We ran r2SCAN+U on monoclinic Bi$_5$Fe$_2$O$_{12}$ (C2/m, No. 12) and found that its shear modulus is 42 GPa and its Young's modulus is 114 GPa. We ran HSE on monoclinic Hg$_2$CdTe$_3$ (Cc, No. 9) (remark: k-mesh untested) and found that its lattice thermal conductivity along a at 300 K by the Boltzmann equation in HSE06 is 1.22 W/(m K), its lattice thermal conductivity along b at 300 K by the Boltzmann equation in HSE06 is 1.04 W/(m K), its lattice thermal conductivity along c at 300 K by the Boltzmann equation in HSE06 is 1.20 W/(m K), its mean lattice thermal conductivity with one isotope of each element at 300 K by the Boltzmann equation in HSE06 is 1.16 W/(m K) and its lattice thermal conductivity in its best direction at 300 K by the Boltzmann equation in HSE06 is 1.22 W/(m K). We ran anisotropic Eliashberg theory in r2SCAN on orthorhombic Er$_3$Cu$_2$Ga$_3$ (Cmcm, No. 63) and found that its superconducting temperature by anisotropic Eliashberg theory in r2SCAN is 0.3 K. We ran HSE on ZnBeTe2 (P-4m2) and found that its computed least direct gap is 2.83 eV, its density is 5.36 g/cm³ and its energy above competing phases is 26 meV/atom. When rhombohedral CaZr(BO$_3$)$_2$ (calcium zirconium borate) (R$\bar{3}$, No. 148) is calculated with r²SCAN, the net moment is 0.00 μB/atom. Experimentally, PrB3O6 (C2/c) has a volume of 10.23 Å³/atom (diffraction). When monoclinic PrB$_3$O$_6$ (praseodymium metaborate) (C2/c, No. 15) is calculated with r2SCAN+rVV10, the volume is 10.2 Å³/atom. We ran r²SCAN on the tetragonal TaMo$_4$(110) surface (I4/mmm, No. 139) and found that its work function is 4.54 eV. When monoclinic NaYMnWO$_6$ (P2$_1$, No. 4) is calculated with r2SCAN+U, the energy of formation is -2.70 eV/atom. When the tetragonal Ta$_2$PtBe$_2$(210) surface (P4/mbm, No. 127) is calculated with r²SCAN, the work function is 4.81 eV. We ran r2SCAN+rVV10 on the (013) surface of NiRhGe (Pnma) (no spin) and found that its work function is 4.89 eV. When ZnAlPS (R3m) is calculated with HSEsol (remark: without LO-TO splitting), the top optical phonon is 465 cm-1. When a (100)-oriented surface of cubic AlF$_3$ (aluminum trifluoride) (Pm$\bar{3}$m, No. 221) (another termination) is calculated with r2SCAN+rVV10 (remark: may be polar), the surface energy is 2.96 J/m2.